Simulation summary

| crystal | space group | system | lab value | functional | remark | result |
|---|---|---|---|---|---|---|
| Al<sub>4</sub>Ga<sub>4</sub>TeSe<sub>7</sub> | P3m1 | neutral Se vacancy (site 7 of 7), 48-atom cell, from the pure elements | - | MACE-MPA-0 (machine-learned potential) | doubtful: it includes the strain energy of another functional's geometry | E<sub>f</sub> 2.54 eV |
| intermetallic SrCuZn<sub>3</sub> | Cmcm | - | - | r2SCAN+D3(BJ) | - | formation energy from the elements -0.16 eV atom⁻¹ |
| (110) intermetallic MgPd<sub>2</sub>Ga surface | Fm-3m | 4.4 Å film | - | BLYP | - | calculated E<sub>gap</sub> 0.00 eV |
| (001) α-Rb<sub>2</sub>Te surface | Pnma | 10.9 Å film | - | HSE06 hybrid DFT | - | nearest-neighbor distance averaged over all atoms 3.537 Å; film thickness measured between the outermost atomic centers 8.964 Å; min. internuclear distance 3.484 Å |
| CoIrGe<sub>2</sub>Si<sub>2</sub> | C2/m | - | - | mBEEF | - | average volume per atom 14.6 Å3/atom |
| Ge7Si3 | I-4m2 | - | - | PBE0 | - | calculated largest E<sub>g</sub> near the Fermi energy 1.681 eV; calculated energy gap between occupied and unoccupied states 1.681 eV |
| RuCu3Al8 | Pm-3m | neutral Ru-on-Al antisite, 24-atom cell | - | r2SCAN meta-GGA | - | avg. 1NN radial relaxation around the defect (+ outward, − inward) -0.025 Å; maximum host-atom displacement 0.123 Å |
| intermetallic Mg<sub>5</sub>In<sub>6</sub>Ga | Immm | substitutional Cd impurity at the Mg site (site 3 of 3), 6.67% Cd | - | HSE06 hybrid DFT | - | DOS within ~0.4 eV of E<sub>F</sub> 0.354 states/eV per atom |
| intermetallic Sr<sub>2</sub>Pt<sub>3</sub>AuGa<sub>4</sub> | C222 | substitutional Ge impurity at the Ga site (site 1 of 3), 1 in 12 | - | DFT (PBEsol) | - | DOS within ~0.4 eV of E<sub>F</sub> 0.478 states/eV per atom |
| In<sub>2</sub>ZnMgSi<sub>2</sub>N<sub>6</sub> | P1 | - | - | DFT-LDA | - | average volume per atom 11.7 Å3/atom |
| scandium indium telluride Sc<sub>3</sub>In<sub>2</sub>Te<sub>6</sub> | C2/m | (110) face, 11.9 Å film | - | r2SCAN meta-GGA | - | surface energy γ 0.36 J/m^2 |
| tantalum niobium nitride TaNb<sub>2</sub>N<sub>3</sub> | Imm2 | neutral N vacancy (site 2 of 4), 24-atom cell | - | HISS | - | DOS within ~0.4 eV of E<sub>F</sub> 0.198 states/eV per atom |
| NiTa2S6 | C2/m | sheet, 1 layer | - | r2SCAN+D3(BJ) | doubtful | workfunction 5.68 eV |
| bismuth indium oxide BiInO<sub>3</sub> | Pnma | - | volume = 13.99 Å³/atom (diffraction) | r2SCAN+rVV10 | - | average volume per atom 13.6 Å3/atom |
| L12 TiAl3 | Pm-3m | (111) surface, 6.8 Å film | - | DFT (PBEsol) | - | surface energy γ 1.24 J/m^2 |
| intermetallic CuPdCo<sub>8</sub>Ni | Cm | - | - | PET-OMat-S (machine-learned potential) | - | average volume per atom 11.4 Å3/atom |
| intermetallic WCr | P4/nmm | - | - | r2SCAN meta-GGA | - | formation energy from the elements 0.22 eV atom⁻¹ |
| hafnium nickel silicide Hf<sub>4</sub>NiSi | P4/mcc | substitutional Cu impurity at the Ni site, 1 in 4 | - | DFT (PBEsol) | - | ΔE<sub>sub</sub> 0.76 eV |
| BiPbO<sub>2</sub>F | P2<sub>1</sub>/m | - | - | MS-B86bl | doubtful: it includes the strain energy of another functional's geometry | formation energy from the elements -1.34 eV atom⁻¹ |
| Y5AuTe4 | - | (001) film, about 9 Å thick (on the ordered crystal's own axes) | - | optB88-vdW | - | calculated E<sub>gap</sub> 0.00 eV |
| titanium tantalum germanide Ti<sub>2</sub>TaGe<sub>2</sub> | P4/mbm | (100) face, 10.2 Å film | - | PET-OMAD-S (machine-learned potential) | - | surface energy γ 2.39 J/m^2 |
| barium scandium oxide Ba<sub>2</sub>Sc<sub>2</sub>O<sub>5</sub> | Pbam | substitutional P impurity at the O site (site 2 of 3), 1 in 20 | - | MACE-MPA-0 (machine-learned potential) | - | ΔE<sub>sub</sub> 6.22 eV |
| BiSrBaAt | R3m | substitutional K impurity at the Sr site, 1 in 7 | - | HSE06 hybrid DFT | - | calculated largest E<sub>g</sub> near the Fermi energy 1.037 eV; net magnetic moment of the simulation cell (spin only) 1 μ_B; largest atomic spin magnetic moment 0.102 μ_B |
| CuHgInTe3 | Cm | (010) surface, 8.9 Å film | - | r2SCAN meta-GGA | - | calculated direct band gap 0.962 eV |